GaScO3 (R32, no. 155) | GGA-PBEsol | conduction-band effective mass 0.44 m_0
AlSiTe3 (P-31m, no. 162) | optPBE-vdW | wavenumber of the lowest-lying optical phonon at the Brillouin zone centre (negative if imaginary) 63.56 cm-1
TlSbF6 (C2/m, no. 12) | GGA-PBEsol | cell length a 8.298 Å | lattice parameter b 7.026 Å | unit-cell parameter c 5.819 Å | density 4.701 g cm⁻³ | average distance from each atom to its closest neighbor 2.020 Å | angle between the a and c axes of the conventional cell 113.6 deg
Al2PAs (P-4m2, no. 115), -2% (110) biaxial strain | GGA-PBEsol | cell volume per atom 21 Å³ per atom
Mo5WN3 (P3m1, no. 156) | r2SCAN meta-GGA | E_f -0.3 eV per atom
BiAuSr2O6 (C2/m, no. 12) | MACE-MPA-0+D3(BJ) (machine-learned potential) (remark: without LO-TO splitting) | highest-frequency Γ mode without LO–TO splitting 642 cm-1
BaCaAu2AsP (C2/m) | PET-OMAD-S (machine-learned potential) | compression modulus 66 GPa
Na3As-type Li3P | GGA-PBEsol (remark: doubtful) | cell volume per atom 14 Å³ per atom; vs measured: volume = 14.63 Å³/atom (167 K, diffraction)
Ni3Co (R-3m, no. 166), +0.8% (0001) biaxial strain | EAM (force field) (remark: without LO-TO splitting) | highest-frequency Γ mode without LO–TO splitting 307 cm-1
AlCo2Si (Immm, no. 71) | GGA-PBEsol | electronic density of states near the Fermi level (within about 0.4 eV) 0.470 states/eV per atom | spin polarisation near the Fermi level 14.55 % | largest local spin magnetic moment μ_spin 0.592 μ_B
Mg3Zn4O7 (R3m), +3% biaxial strain in the (0001) plane | HISS | calculated smallest direct gap 3.806 eV
MgV2O6 (C2/m) | GGA-PBEsol | cell length a 9.892 Å | lattice parameter b 3.463 Å | unit-cell parameter c 6.994 Å | density 3.111 g cm⁻³ | average distance from each atom to its closest neighbor 1.734 Å | angle between the a and c axes of the conventional cell 98.12 deg; vs measured: a = 9.296, b = 3.5, c = 6.741 Å (monoclinic brannerite-type, powder XRD, on the paper's own axes)